Calculated properties

monoclinic BiSrO3 [#14] | DFT (PBEsol) | atomic volume 15 A^3/atom; vs expt.: volume 15.38 Å³/atom (diffraction)
SrLaCuS3 [Cmcm], +1.6% uniaxial strain along [010] | DFT (PBEsol) | E_strain 0.846 meV per atom | uniaxial stress σ (positive in tension) 0.815 GPa